{"compound": "SrV2O5", "space_group": "Pmmn", "method": "vdW-DF2", "largest local spin magnetic moment μ_spin [μB]": 0.891}
{"compound": "LiNbO3-type MgTiO3", "space_group": "R3c", "system": "W substituting for Ti, 1 in 8", "method": "PBEsol", "remark": "doubtful: two programs disagree under PBEsol", "largest local spin magnetic moment μ_spin [μB]": 0.912}
{"compound": "3R beta-CuCNS", "space_group": "R3m", "system": "Cu-site Te, 1 out of 8", "method": "HSE06", "remark": "doubtful: differences from other cells or methods may come from unequal k-meshes, smearings or other settings", "largest local spin magnetic moment μ_spin [μB]": 0.576}
{"compound": "Fr2PdH6", "space_group": "Fm-3m", "system": "neutral interstitial H, 36-atom supercell", "method": "r2SCAN", "remark": "doubtful: two programs disagree under PBEsol", "largest local spin magnetic moment μ_spin [μB]": 0.848}
{"compound": "HCrO2", "space_group": "Cc", "method": "LDA", "largest local spin magnetic moment μ_spin [μB]": 2.657}
{"compound": "CsVS2", "space_group": "C2/c", "method": "MS1", "largest local spin magnetic moment μ_spin [μB]": 0.000}
{"compound": "SmRu2P2", "space_group": "I4/mmm", "method": "HSE06", "largest local spin magnetic moment μ_spin [μB]": 5.724}
{"compound": "Ba2IrMnO6", "space_group": "Fm-3m", "method": "PBEsol", "largest local spin magnetic moment μ_spin [μB]": 2.684}
{"compound": "Sr4HgPb2", "space_group": "R-3m", "system": "Sc substituting for Sr (7-fold site), 1 in 16", "method": "HSE06", "largest local spin magnetic moment μ_spin [μB]": 0.126}
{"compound": "MgCoF5", "space_group": "C2/c", "method": "r2SCAN", "remark": "not the ground state", "largest local spin magnetic moment μ_spin [μB]": 3.186}
{"compound": "VNbO4", "space_group": "C2/c", "method": "r2SCAN", "largest local spin magnetic moment μ_spin [μB]": 1.537}
{"compound": "NbCr2S6", "space_group": "C2/m", "method": "HSE06", "largest local spin magnetic moment μ_spin [μB]": 2.965}
{"compound": "BaZrSiO5", "space_group": "C2/c", "system": "neutral H interstitial, 32-atom supercell", "method": "PBEsol+SOC", "remark": "doubtful: differences from other cells or methods may come from unequal k-meshes, smearings or other settings", "largest local spin magnetic moment μ_spin [μB]": 0.287}
{"compound": "AuCoO2 (11-20)", "space_group": "R-3m", "system": "7.2 Å thick film", "method": "HSE06", "largest local spin magnetic moment μ_spin [μB]": 2.904}
{"compound": "Tl2InTiCl6", "space_group": "R-3", "system": "Ti-site Pt, 1 out of 4", "method": "r²SCAN+rVV10", "largest local spin magnetic moment μ_spin [μB]": 0.843}
{"compound": "InGa4Al2P7", "space_group": "R3m", "system": "neutral vacancy on the P sublattice (site 1 of 7), 42-atom supercell", "method": "r²SCAN+D4", "largest local spin magnetic moment μ_spin [μB]": 0.098}
{"compound": "Mg2VI6", "space_group": "P-31m", "system": "neutral I on the Mg site, 27-atom supercell", "method": "HISS", "largest local spin magnetic moment μ_spin [μB]": 2.825}
{"compound": "SmNbO4 (010)", "space_group": "C2/c", "system": "5.5 Å thick film", "method": "PBEsol", "largest local spin magnetic moment μ_spin [μB]": 4.923}
{"compound": "MnSnSe4", "space_group": "P2/m", "system": "sheet, layer number N = 1", "method": "TASK", "largest local spin magnetic moment μ_spin [μB]": 3.726}
{"compound": "ZrTe", "system": "neutral Zr on the Te site in a sheet, 36-atom supercell", "method": "r2SCAN", "largest local spin magnetic moment μ_spin [μB]": 0.158}
{"compound": "Ba12Ni4SiO15", "space_group": "C2", "method": "r²SCAN+rVV10", "largest local spin magnetic moment μ_spin [μB]": 1.418}
{"compound": "Na5PuO6", "space_group": "C2/m", "method": "r2SCAN", "largest local spin magnetic moment μ_spin [μB]": 1.451}
{"compound": "RbNiBr3", "space_group": "P63/mmc", "method": "HSE06", "remark": "not the ground state", "largest local spin magnetic moment μ_spin [μB]": 1.643}
{"compound": "Sr3RuO5", "space_group": "Immm", "method": "HSE06", "largest local spin magnetic moment μ_spin [μB]": 0.272}
{"compound": "BaPbI", "system": "neutral vacancy on the I sublattice in a sheet, 24-atom supercell", "method": "HSEsol", "largest local spin magnetic moment μ_spin [μB]": 0.068}
{"compound": "La3Cr2N6 (101)", "space_group": "I4/mmm", "system": "7.5 Å thick film", "method": "HSE06", "remark": "doubtful", "largest local spin magnetic moment μ_spin [μB]": 1.782}
{"compound": "cubic Sr2NiMoO6", "method": "AM05", "largest local spin magnetic moment μ_spin [μB]": 1.559, "experimental value": "Sr2NiMoO6 (I4/m): ordered moment 1.92 μB (for Ni, 2 K, neutron powder diffraction)"}
{"compound": "Ge2Si", "space_group": "P31m", "system": "neutral vacancy on the Ge sublattice (next to 4 Ge), 36-atom supercell", "method": "HSE06", "largest local spin magnetic moment μ_spin [μB]": 0.000}
{"compound": "TiTaO4", "space_group": "P21/c", "system": "neutral Ti vacancy, 36-atom cell", "method": "HISS", "remark": "doubtful: the run may have ended in a false, metastable or unconverged electronic or spin state", "largest local spin magnetic moment μ_spin [μB]": 0.721}
{"compound": "Pr2NBi", "space_group": "P4/nmm", "method": "HSEsol", "largest local spin magnetic moment μ_spin [μB]": 1.925}
{"compound": "Ga2V2O7 (110)", "space_group": "C2/m", "system": "4.9 Å thick film", "method": "PBEsol", "largest local spin magnetic moment μ_spin [μB]": 0.754}
{"compound": "Mn2SbVO6 (010)", "space_group": "P21/c", "system": "5.4 Å thick film", "method": "PBEsol", "remark": "not the ground state", "largest local spin magnetic moment μ_spin [μB]": 4.033}